KNi₂Se₂ (I4/mmm) by rSCAN => density of electronic states g(E) within roughly 0.2 eV on either side of the Fermi level 1.042 states/eV per atom
(112̄0)-oriented EuGe2-type calcium disilicide surface (P3̄m1), 15.5 Å film by DFT (LDA) => calculated Eg 0.00 eV [experiment: bulk CaSi2 (3-layer polytype, R-3m): band gap = 0 eV (metallic, no gap)]
RuCuAl4 (I422), (100) surface, 11.9 Å film by DFT-PBEsol => specific surface energy 1.84 J m-2
(0001)-oriented Na3As-type sodium antimonide surface, 4.8 Å film by SCAN => E_vac − E_VBM 2.82 eV [experiment: Na3Sb (P63/mmc): ionisation energy = 3.1 eV (film, photoelectric threshold energy, photoemission threshold)]
Al₈As₃PSb₄ (I4̄m2) by DFT-PBEsol => effective mass of electrons 0.15 m₀
KCdSb (P4/nmm), neutral antimony antisite on the cadmium site (SbCd), 24-atom cell, from the pure elements by DFT-r2SCAN => defect formation energy 1.67 eV
(010)-oriented TiW surface (Cmmm), 4.5 Å film by DFT-PBEsol => specific surface energy 2.72 J m-2
In₂Al₂P₃As (Cmm2) by DFT-PBE => isotropic shear modulus μ (Hill approximation) 36.52 GPa, polycrystalline Young's modulus (Hill) 92.78 GPa, polycrystalline Poisson's ratio ν (Hill average) 0.270, empirically predicted hardness HV 5.515 GPa, polycrystalline longitudinal sound velocity 5.463 km/s, transverse elastic wave velocity in the polycrystal 3.066 km/s
(111)-oriented Cu3Au-type Pt₃Ni surface, 9.0 Å film by MEAM (force field) (remark: not the ground state) => specific surface energy 1.68 J m-2
Pd3IrPt2Ge3 (Pm) by DFT-PBEsol => average distance from Pt to its 4 nearest neighbors 2.485 Å, average distance from Ir to its 4 nearest neighbors 2.574 Å
YB₆ (yttrium hexaboride) (Pm3̄m) by DFT (LDA) => density of electronic states g(E) within roughly 0.4 eV on either side of the Fermi level 0.121 states/eV per atom
alpha-PbO (P4/nmm), sheet, 5 layers by rev-vdW-DF2 => average nearest-neighbor distance ⟨dNN⟩ 2.339 Å, height difference Δz between the highest and lowest atoms 23.07 Å, average interlayer spacing 5.166 Å
Hg2Zn3S2Se3 (Cm) by DFT-PBEsol => lattice parameter a 6.991 Å, lattice parameter b 4.036 Å, lattice parameter c 16.88 Å
Hf₂Zr₂Si₃GeO₁₆ (P4̄m2) by SevenNet-0 (machine-learned potential) => mean atomic volume 11.4 Å³ per atom
Mo₄S₆TeSe (Cm), neutral molybdenum vacancy (VMo) (site 4 of 4), 24-atom cell, from the pure elements by DFT (LDA) => defect formation energy 4.89 eV
(112̄0)-oriented Hg₂ZnS₂Se surface (P3m1), 4.2 Å film by r2SCAN+D3(BJ)-ATM => E_vac − E_VBM 5.97 eV